Within r²SCAN, Sr2CoTaO6 (space group Cm, no. 8) is found to have a volume of 12.4 Å³/atom.
Within r²SCAN, Zr3GeO7(100) (space group C2/c, no. 15) is found to have a surface energy of 0.06 J/m².
Within r²SCAN, MnNi (space group I4_1/amd, no. 141) is found to have a bulk modulus B of 146 GPa.
The (31-1) surface of TaV3Ru6 (space group P21/m) was studied in r²SCAN, where its vacuum work function equals 4.78 eV.
Within r²SCAN, Mg8Zn8Sn7Ge9AsN31(100) (space group P1, no. 1) (remark: may be polar) is found to have a surface energy of 1.60 J/m².
Within r²SCAN, Al2Si34C35O (space group Amm2, no. 38) is found to have a shear modulus μ of 193 GPa and a tensile modulus of 449 GPa.
Within r²SCAN, V2WS4(101) (space group P-1, no. 2) is found to have a vacuum work function of 4.78 eV.
bismuth tetroxide (space group P2/c, no. 13) was studied in HSE06, where its theoretical Eg (direct) equals 1.69 eV and its bandgap calculated with spin–orbit coupling (SOC) equals 1.10 eV. When BiO2 (C2/c) is measured, the optical gap is 2.0 eV (at an unstated temperature).
The (001) surface of LiMgCd3Zn3InS9 (space group Pm) was studied in HSE06, as a correction to r2SCAN+rVV10, where its HSE06 ionisation potential (IP) for the lowest-energy facet equals 7.23 eV and its EA (HSE06) equals 4.65 eV.
Sr3Lu(BO3)3 (space group R-3, no. 148) was studied in HSE06, where its magnetization M equals 0.00 μB/atom.
Within r²SCAN, Co3SbTe3Se2 (space group P21) is found to have a magnetization M of 0.22 μB/atom.
ordered Ba0.5Ca0.5H2 (space group P2_1/c, no. 14) was studied in r²SCAN, where its volume equals 15.2 Å³/atom.